First-principles data

Compound  Symmetry  System  Functional  Computed band gap E$_g$ [eV]  experiment
RbKSe3  Cmc21  on the lattice of RbKS3  HSE06@PBE  1.50  -
B$_6$N$_5$P  R32  under an applied pressure of 4 GPa  HSE06@PBE  2.47  -
HfZr$_2$TiSi$_4$  Pm  uniaxial [001] strain of +2%, laterally clamped  DFT (PBE)  0.00  -
NbRh  Pmma  -1% axial strain in the [010] direction  r2SCAN meta-GGA  0.00  unstrained NbRh (B19, Pmma): band gap = 0 eV (a metal, no gap)
InGa2N3  Cm  -2% uniaxial strain along [010]  HSE06@PBE  1.70  -
Mg$_2$ZnO$_3$  P-3m1  (0001) plane strained biaxially by +2%  LDA (VWN)  2.22  -
CdSiN2  R3m  at 8 GPa  DFT (PBE)  0.00  -
HfTiS4  -  sheet  r2SCAN meta-GGA  0.74  -
Cd$_2$Zn$_2$S$_3$Se  P3m1  -  GLLB-SC  2.15  -
MgZn$_2$O$_3$  Imm2  -  PBE0@PBE  3.98  MgZn2O3 (alloy, P63mc): band gap = 3.99 eV (film, optical transmission)
ScB$_5$P$_6$  P-62m  -  r2SCAN meta-GGA  0.00  -
rock-salt CdS  Fm-3m  +4.5% biaxial strain in the (001) plane  DFT (PBEsol)  0.00  unstrained CdS (P63mc): band gap = 2.42 eV (bulk)